Computed values

| compound | space group | system | measured | method | remark | result |
|---|---|---|---|---|---|---|
| C15 Cr2Nb | - | Cu_Cr, on 1 of 16 sublattice sites | - | LDA | doubtful: it includes the strain energy of another functional's geometry | substitution energy 0.5 eV |
| RuRh2Pt | I-4m2 | (100) surface, 3.8 Å film | - | r2SCAN | - | density of states within about 0.2 eV of the Fermi level 1.814 states/eV per atom |
| GaLa2Si5 | Amm2 | - | - | PET-MAD-S 1.6 (machine-learned potential) | - | shear modulus (Hill average) 42.65 GPa; Young's modulus (Hill average) 105.9 GPa; highest zone-centre vibration of the computed cell 347.9 cm⁻¹; Poisson's ratio (Hill average) 0.241; longitudinal speed of sound in a polycrystal 4.941 km/s; transverse speed of sound in a polycrystal 2.885 km/s |
| monoclinic NbInO4 | - | - | volume = 11.96 Å³/atom (diffraction) | r²SCAN+SOC | - | volume 12 Å³/atom |
| Si3Ge2Sn | I-4m2 | - | - | HISS | - | computed smallest direct gap 1.011 eV |
| SnAg2BaSeS2Te | P1 | - | - | PBEsol | - | volume 27 Å³/atom |
| Ba2MgAsSb | Cmc21 | (100) surface, 9.5 Å film | - | HSE06 | - | computed band gap 1.2 eV |
| Ni2Co2CeLa3N2 | Fmmm | - | - | SevenNet-l3i5 (machine-learned potential) | - | shear modulus (Hill average) 27.89 GPa; Young's modulus (Hill average) 75.73 GPa; highest zone-centre vibration of the computed cell 681.1 cm⁻¹; Poisson's ratio (Hill average) 0.357; longitudinal speed of sound in a polycrystal 4.152 km/s; transverse speed of sound in a polycrystal 1.955 km/s |
| Ti5GaSb2 | I4/mcm | (101) surface, 11.5 Å film | - | N12 | - | work function 3.5 eV |
| AgCo2Sc5 | Fmmm | Pd_Ag, on 1 of 4 sublattice sites | - | r2SCAN | - | lattice constant a 9.941 Å; lattice constant b 9.972 Å; lattice constant c 12.21 Å; mean distance from the doped site to its 10 nearest neighbours 2.970 Å; change in volume per atom -0.800 % |
| ZnAgMn | P4/nmm | (1 1 0) surface, 5.9 Å slab | - | HSE06 | - | density of states within about 0.2 eV of the Fermi level 0.238 states/eV per atom |
| Ga4In2P5As | P3m1 | - | - | r2SCAN | - | energy of formation -0.4 eV/atom |